[DD-RSH-CAM] cesium scandium selenide (CsScSe2) in P-3m1: theoretical band gap Eg = 2.74 eV
[PBEsol+D3] GaPO4 in I-4, +1% uniaxial strain parallel to [110]: theoretical band gap Eg = 4.56 eV; vs observed: unstrained GaPO4 (P3121): band gap = 7.1 eV
[r2SCAN meta-GGA] barium rhodium gallium arsenide (BaRh2GaAs) in I4mm, +1% isotropic strain within the (100) plane (remark: without LO-TO splitting): highest-frequency Γ mode without LO–TO splitting = 261 1/cm
[EAM (force field)] AlNiPt2 in P4/mmm: V/N = 13.9 Å^3/atom
[r2SCAN meta-GGA] Zn2Cd3Se2Te3 in R3m, -1.5% isotropic strain within the (0001) plane: E(ε) − E(0) = 3.772 meV atom⁻¹, half-trace of the in-plane stress tensor (compression negative) = -1.370 GPa
[DFT (PBEsol)] BaYPt2 intermetallic in P4/mmm, lattice parameters set to CaYPt2 values: ρ0λ within the basal plane = 11.75 10⁻¹⁶ Ω m², ρλ product along [001] = 23.05 10⁻¹⁶ Ω m²
[HSE06 hybrid DFT] indium aluminum arsenide (In4AlAs5) in R3m: ρ = 5.232 g cm⁻³, ⟨dNN⟩ = 2.583 Å, cell parameter a = 4.258 Å, unit-cell edge length c = 52.19 Å, As-site bond length averaged over the 4 nearest neighbours = 2.609 Å
[r2SCAN+D3(BJ)-ATM] Ca2PtO4 in Cmmm: ε(0) = 9.4
[HSE06 hybrid DFT] MgPb2N6C6O6 in R-3, lattice parameters set to Ba2MgN6C6O6 values: theoretical band gap Eg = 4.88 eV
[r2SCAN meta-GGA] zirconium gallium tin carbide (Zr4GaSnC2) in P-6m2: electron-phonon resistivity at 300 K = 21.5 μΩ cm
[HSE06 hybrid DFT] CuHg2InTe4 in Cm: theoretical direct gap Eg,dir = 0.397 eV
[DFT-LDA] LiAg3Sr4As4 in I-42m: frequency of the highest optical mode at Γ in the computed cell = 366.6 1/cm, mixing enthalpy with respect to P4/nmm LiSrAs and P4/nmm AgSrAs = -6.430 meV atom⁻¹